Experimentally, Si (Fd-3m) has a volume of 20.02 Å³/atom (300 K, diffraction). Within DFT (LDA), open-framework Si (Si24) is found to have a V/N of 21 A^3/atom.

cubic AuAgHg$_2$ [Fm$\bar{3}$m] was studied in DFT-PBE, where its V/N equals 20 A^3/atom.

rhombohedral Zn$_2$PbGeO$_6$ [R3] was studied in MACE-MPA-0 (machine-learned potential), where its V/N equals 11 A^3/atom.

In experiments on Sc2O3 (Ia-3), the volume is 11.92 Å³/atom (diffraction). Within MACE-MPA-0 (machine-learned potential), rhombohedral Sc$_2$O$_3$ [R$\bar{3}$] is found to have a V/N of 13 A^3/atom.

trigonal HfMoSi$_2$C$_4$ [P3m1] (under biaxial strain of -2% in the (0001) plane) was studied in DFT-PBE, where its V/N equals 12 A^3/atom.

MnPtNi6 [Fm-3m] (+0.75% uniaxial strain along [001]) was studied in SevenNet-l3i5 (machine-learned potential), where its V/N equals 12 A^3/atom.

Within DFT-PBEsol, hexagonal NbSiC$_2$ [P6$_3$mc] is found to have a V/N of 12 A^3/atom.

As measured, unstrained SiC (P3m1) has a volume of 10.35 Å³/atom (diffraction). Within DFT-PBE, 14H-SiC [P3m1] (+3% biaxial strain in the (0001) plane) is found to have a V/N of 11 A^3/atom.

trigonal TaSiC$_2$ [P3m1] (ordering with P3m1 symmetry, 38% of pairs unlike) was studied in DFT-PBEsol, where its V/N equals 12 A^3/atom.

Within PET-OMAD-S (machine-learned potential), rhombohedral Mg$_2$CdZn$_2$O$_5$ [R3m] (+1.5% uniaxial strain parallel to [0001]) is found to have a V/N of 13 A^3/atom.

Experiment gives MgSb2O6 (P42/mnm) a volume of 10.97 Å³/atom (diffraction). tetragonal MgSb$_2$O$_6$ [P$\bar{4}$2$_1$m] was studied in DFT-PBE, where its V/N equals 12 A^3/atom.

trigonal ordered Mg$_{0.25}$Cd$_{0.75}$Te [P3m1] (+2% uniaxial strain parallel to [11$\bar{2}$0]) was studied in MACE-MPA-0 (machine-learned potential), where its V/N equals 37 A^3/atom.